Calculated properties

K2PtTe2 in Immm by HSE06 => average volume per atom 33.0 Å3/atom
Al₃CuZr₃Si₂ in #157, Si_{Al} (q = 0) center, 54 atoms/cell by r²SCAN+SOC => density of states within about 0.4 eV of the Fermi energy 0.368 states/eV per atom
SnZr₆GeSi₂ in #38 by PBEsol => density of states within about 0.4 eV of the Fermi energy 0.721 states/eV per atom, ΔH_mix relative to Zr₃GeSi (Cmmm) and Zr₃SnSi (Cmmm) 5.860 meV per atom
VIr3 in Pm-3m, Sn substituting for V, 1 in 8 by PBEsol => density of states within about 0.4 eV of the Fermi energy 0.624 states/eV per atom
Ba4Sr3Ca2 in C2/m by r²SCAN+SOC => density of states within about 0.2 eV of the Fermi energy 1.414 states/eV per atom
(010) Ga₂Zn₃Mg₃ surface in #63, 10.2-Å-thick slab by WC => workfunction 3.28 eV
Na2BiInSe4 in P2/m by HSE06 => ΔEf -0.84 eV/atom
TlTi₂C in #194, Si_{C} center, 1 of 8 replaced by PBEsol => substitution energy 2.88 eV
Mo₂SeTe₃, V_{Te} (q = 0) center (site 1 of 3) in a sheet, 36 atoms/cell by PBEsol (remark: doubtful) => workfunction 4.46 eV
Sc2TiRh5B2 in P4/mbm, Ta substituting for Sc, 1 in 8 by r²SCAN+SOC (remark: doubtful: it includes the strain energy of another functional's geometry) => substitution energy 1.88 eV
(001) ThPo₂Br₂ surface in #12, 6.7-Å-thick slab by BEEF-vdW (remark: doubtful: it includes the strain energy of another functional's geometry) => surface energy σ 0.06 J/m²
AgYS₂ in #10, Cd_{Ag} center, 1 of 8 replaced by HSE06 (remark: doubtful: it includes the strain energy of another functional's geometry) => substitution energy 1.01 eV
(010) Ga₂Co₄Ca₃ surface in #12, 8.2-Å-thick slab by r2SCAN => total magnetic moment per atom 0.49 μB per atom
Mo₅Ta₂Ti in #139, Ti_{Ta} (q = 0) center, relative to the pure elements, supercell of 32 atoms by PET-OMAD-S (machine-learned potential) => E_f 0.16 eV
SnCoAc₂O₆ in #12 by r2SCAN (remark: not the ground state) => lattice parameter a 9.989 Å, lattice constant b 5.726 Å, unit-cell parameter c 5.816 Å
Li2ReBr6 in P-31m, sheet, 1 layer by HSE06 (remark: not the ground state; doubtful: it includes the strain energy of another functional's geometry) => ΔEf -1.08 eV/atom
VNbTa₂N₄ in #187, Mn_{V} center, 1 of 4 replaced by BEEF-vdW => maximum spin magnetic moment on a single atom 3.016 μB
FeCuO in P4/nmm, (110) surface, 8.0 Å film by optPBE-vdW (remark: not the ground state) => workfunction 4.62 eV
(101) Sn₂Ni₄Ca surface in #140, 13.6-Å-thick slab by HSEsol => density of states within about 0.2 eV of the Fermi energy 0.378 states/eV per atom
(101) LaMg₅Sr₄ surface in #123, 12.0-Å-thick slab by WC => workfunction 1.81 eV
GaNiFeMn in #216 by PBEsol => lattice parameter a 5.666 Å, density 8.736 g/cm³, nearest-neighbor distance averaged over all atoms 2.453 Å, closest atom–atom distance 2.453 Å [experiment: a = 5.799 Å (powder X-ray diffraction)]
(001) SnGe₃ surface in #63, H-passivated thin film, t = 8.3 Å by HSE06 => EA 3.32 eV
Zr4NiSi4 in C2/m, neutral Si vacancy (10-fold site), 27-atom cell by r2SCAN => average outward relaxation of the first-neighbor shell around the defect -0.007 Å, displacement d_max of the most displaced host atom 0.071 Å
(010) FeBaN₃ surface in #12, 4.4-Å-thick slab by r2SCAN (remark: doubtful: the cells may be in different spin or electronic states, so their differences needn't come from the stated change) => workfunction 2.44 eV
Zr4SnC2Sb in P-6m2 by r2SCAN => lattice parameter a 3.418 Å, unit-cell parameter c 14.28 Å, density 7.234 g/cm³, nearest-neighbor distance averaged over all atoms 2.509 Å, closest atom–atom distance 2.325 Å
InCs₂Br₃Cl₂ in #8 by WC (remark: doubtful: it includes the strain energy of another functional's geometry) => ΔEf -1.55 eV/atom
(11-20) PuCaO₄ surface in #166, 5.8-Å-thick slab by SevenNet-l3i5 (machine-learned potential) => surface energy σ 0.61 J/m²
Ge3N4 in P31c, Be substituting for Ge (site 2 of 2), 1 in 12 by WC (remark: doubtful: the moment doesn't fit the electron count, so bands are partly filled on this k-mesh) => calculated max. energy gap near EF 2.203 eV, calculated E_LUMO − E_HOMO 0.000 eV
MnCo2Sn in Fm-3m, Pt substituting for Sn, 1 in 8 by MS-B86bl (remark: doubtful: it includes the strain energy of another functional's geometry) => substitution energy 0.52 eV
Bi₅Sc₁₀Sb₃Te₂ in #38 by r2SCAN => density 6.661 g/cm³, nearest-neighbor distance averaged over all atoms 2.952 Å, lattice parameter a 5.952 Å, lattice constant b 5.952 Å, unit-cell parameter c 29.77 Å, Bi–neighbour distance averaged over the 6 closest atoms 2.983 Å
Hf₆C₃N₂O in #2, V_{Hf} (q = 0) center (next to 3 C and 3 N), 36 atoms/cell by HSE06 => density of states within about 0.4 eV of the Fermi energy 0.174 states/eV per atom
AuRbI₄O₁₂ in #5, Au_{I} (q = 0) center (site 1 of 2), 36 atoms/cell by r²SCAN+D3(BJ)-ATM => total magnetic moment per cell 2 μB, maximum spin magnetic moment on a single atom 0.795 μB